Computed values

Experimentally, HfS2 (P-3m1) has a band gap of 1.96 eV (n-type). GW (G0W0@PBE) predicts that CdI2-type hafnium disulfide (-2.4% biaxial strain parallel to (0001)) has a calculated band gap of 1.6 eV.

HSE06@PBE gives Pb3HfZr2O9 (space group P4/mmm) a calculated smallest direct gap of 3.506 eV.

vdW-DF-cx predicts that MoCo2Si (space group Fm-3m) (on the lattice of CrCo2Si) has a density of states within about 0.2 eV of the Fermi level of 1.499 states/eV per atom, a mean Fermi velocity of 1.946 10⁵ m/s, a spin polarisation near the Fermi level of -41.54 % and a largest spin moment on one atom of 0.477 μB.

PET-OMat-S (machine-learned potential) gives Cd2STe (space group P-4m2) (+0.5% biaxial strain parallel to (110)) a volume of 31 Å³ per atom.

PBEsol predicts that Cd2SSe (space group Cc) has an energy of formation of -0.6 eV per atom.

MACE-MPA-0 (machine-learned potential) predicts that TaTiO4 (space group P-42_1m) has a shear modulus (Hill average) of 76.89 GPa, a Young's modulus (Hill average) of 203.7 GPa, an elastic constant C11 of 245.3 GPa, an elastic constant C12 of 180.5 GPa, an elastic constant C13 of 145.4 GPa and an elastic constant C33 of 313.7 GPa.

In experiments on Ni (Fm-3m), the ordered moment is 0.6 μB (for Ni, reduced to saturation at 0 K). optB88-vdW predicts that fcc nickel has a density of states within about 0.2 eV of the Fermi level of 1.697 states/eV per atom, a mean Fermi velocity of 2.785 10⁵ m/s, a spin polarisation near the Fermi level of -79.60 % and a largest spin moment on one atom of 0.613 μB.

In the lab, CdTe (F-43m) shows a shear modulus of 14.2 GPa and a Young's modulus of 38 GPa (polycrystal, 298 K). r2SCAN gives hexagonal cadmium telluride a shear modulus (Hill average) of 13.73 GPa, a Young's modulus (Hill average) of 36.98 GPa, an elastic constant C11 of 59.11 GPa, an elastic constant C12 of 32.48 GPa and an elastic constant C13 of 26.86 GPa.

PBEsol gives HfTiN2 (space group P3m1) (uniaxial strain ε = +1% along [1-100]) a density of states within about 0.4 eV of the Fermi level of 0.348 states/eV per atom, an energy relative to the unstrained cell of 1.256 meV/atom and a uniaxial stress, positive in tension of 4.139 GPa.

PET-OMAD-S (machine-learned potential) gives a sheet of Ge2PBr (remark: without LO-TO splitting) a top optical phonon of 367 cm⁻¹.

GLLB-SC predicts that MgPbZnS3 (space group Imm2) has a calculated smallest direct gap of 2.529 eV.

r2SCAN gives SnGe9 (space group Imm2) (-1% biaxial strain parallel to (100)) a volume of 24 Å³ per atom.

PET-MAD-S 1.6+D3(BJ) (machine-learned potential) predicts that BiTeF (space group P63mc) (remark: without LO-TO splitting) has a top optical phonon of 212 cm⁻¹.

PBEsol gives PtHg2 (space group P4/mmm) (+1.5% uniaxial strain along [110]) a lowest optical phonon at the zone centre (negative if imaginary) of 50.40 cm⁻¹.

GFN1-xTB (tight binding) gives B2NP (space group Cmm2) (at 3 GPa) a lowest optical phonon at the zone centre (negative if imaginary) of -174.2 cm⁻¹.

MACE-MPA-0 (machine-learned potential) gives CoAgCu3 (space group Imm2) (uniaxial strain ε = -0.5% along [010]) an energy relative to the unstrained cell of 0.048 meV/atom and a uniaxial stress, positive in tension of -0.223 GPa.

PBE gives Tm3NiB4 (space group Immm) a lattice constant a of 3.813 Å, a lattice constant b of 4.820 Å and a lattice constant c of 12.97 Å.

PBE gives MgZn3O4 (space group Amm2) (uniaxial strain ε = -3% along [010]) a lowest optical phonon at the zone centre (negative if imaginary) of 56.43 cm⁻¹.

SevenNet-l3i5+D3(BJ) (machine-learned potential) gives ScIn2GaO6 (space group R3) a lowest optical phonon at the zone centre (negative if imaginary) of 132.9 cm⁻¹.

PBE predicts that monoclinic HfO2 (space group P21/c) (-1.5% biaxial strain in the (100) plane) has an energy relative to the unstrained cell of 7.144 meV/atom and a mean in-plane stress, positive in tension of -6.321 GPa.

HSE06@PBE predicts that InGa3Se2S2 (space group P3m1) has a calculated smallest direct gap of 1.687 eV.

Measurements on InAs (zincblende, F-43m) find a bulk modulus of 58.1 GPa. RPBE predicts that wurtzite InAs (space group P63mc) has a bulk modulus of 45 GPa.

revTPSS predicts that Li3Fe3PdO8 (space group R-3m) has a net moment of 1.0 μB per atom.

PBEsol predicts that Tl2TaNbS5O (space group Pmmm) (pressurized to 3 GPa) has a longest distance from O to its first shell of neighbours of 2.196 Å and a change in volume of -2.828 %.

PBEsol predicts that ScIn3O6 (space group R3) (uniaxial strain ε = -2% along [11-20]) has a mean electron mass of 0.27 electron masses.

PET-OMat-S (machine-learned potential) gives TaNb5C5 (space group Cm) (remark: without LO-TO splitting) a top optical phonon of 690 cm⁻¹.

r2SCAN+rVV10 gives HgFeAl4O8 (space group F-43m) a net moment of 0.3 μB per atom.

revPBE predicts that ZrSeTe (space group P-6m2) (remark: doubtful: it includes the strain energy of another functional's geometry) has an energy of formation of -1.0 eV per atom.

PBE gives Ti3SiO8 (space group C2/m) (using the Sn3SiO8 cell parameters) a calculated smallest direct gap of 1.254 eV.

PBE gives Sn2Ge4Se3Te3 (space group Cm) an energy of formation of -0.2 eV per atom.

rev-vdW-DF2 gives Ge2SbGaTe5 (space group P3m1) (-2.4% biaxial (0001) strain at constant perpendicular cell length) (remark: doubtful) a density of states within about 0.2 eV of the Fermi level of 0.323 states/eV per atom and an energy relative to the unstrained cell of 11.06 meV/atom.

PBE gives ZrPtSi (space group Pnma) (applied [001]–[010] shear of +1.8%) an energy relative to the unstrained cell of 1.851 meV/atom and a shear stress of 1.989 GPa.